First-principles data

Crystal & Symmetry & System & Theory & Calculated E$_{g}$^dir [eV] & measured \\
\hline
O$_{2}$Si & - & (0001)-cut slab, about 7 Å thick & HSE06@PBE & 5.356 & - \\
AlGaO$_{3}$(11$\bar{2}$0) & R3c & 7.3 Å film & PBE+D4 & 2.410 & AlGaO3 (alloy, R-3c): band gap 6.45 eV (film, XPS energy-loss onset) \\
GaInSeTe & R3m & - & HSE06@PBE & 1.059 & - \\
GeSi2N4 & P21/m & (010) surface, 4.5 Å film & PBE & 0.670 & - \\
Al$_{2}$S$_{3}$(10$\bar{1}$0) & R$\bar{3}$c & 7.0 Å film & HSE06 & 3.301 & bulk Al2S3 (P61): band gap 4.1 eV \\
ITl & Cmcm & freestanding sheet, 1 layer & HSE06@PBE & 3.407 & bulk ITl (Cmcm): band gap 2.79 eV \\
t-O$_{2}$Zr(100) & - & 5.4 Å film & PBEsol & 2.630 & O2Zr (tetragonal, P42/nmc): smallest direct gap 5.87 eV (film, nanostructure, 5 nm layers in Al2O3 nanolaminate, Al2O3 absorption subtracted, optical transmission and reflection) \\
rock-salt BaSe(110) & Fm$\bar{3}$m & 9.3 Å film & HSE06@PBE & 2.886 & bulk BaSe (NaCl type, Fm-3m): smallest direct gap 3.66 eV (single crystal, 2 K, direct gap at X point) \\
F$_{2}$HNa$_{3}$(100) & C2/m & 5.0 Å film & PBE & 3.415 & - \\
BiSbTe$_{3}$ & R3m & - & r2SCAN+D4 & 0.512 & - \\
2H-MoTe$_{2}$ & P6$_{3}$/mmc & freestanding sheet, 2 layers & vdW-DF-cx & 1.052 & MoTe2 (P63/mmc): smallest direct gap 1.06 eV (roughly, as the A exciton's energy, at an unstated temperature, by spectroscopic ellipsometry, on exfoliated multilayer flakes) \\
chalcopyrite AgAlS$_{2}$ & - & - & HSE06 & 3.135 & band gap 3.13 eV (chalcopyrite) \\
ordered In$_{0.5}$Ga$_{0.5}$P(100) & Pmn2$_{1}$ & 4.0 Å film & PBE & 2.034 & bulk In0.5Ga0.5P (alloy, F-43m): band gap 1.9 eV (295 K) \\
ordered PbS$_{0.5}$Se$_{0.5}$(11$\bar{2}$0) & R$\bar{3}$m & 8.5 Å film & HSE06@PBE & 1.761 & bulk PbS0.5Se0.5 (alloy, Fm-3m): band gap 0.33 eV (300 K) \\
AsBrSn$_{2}$ & Pmn2$_{1}$ & freestanding sheet, 2 layers & rev-vdW-DF2 & 0.841 & - \\
Ga$_{5}$InTe$_{6}$ & Cm & - & HSE06 & 1.306 & - \\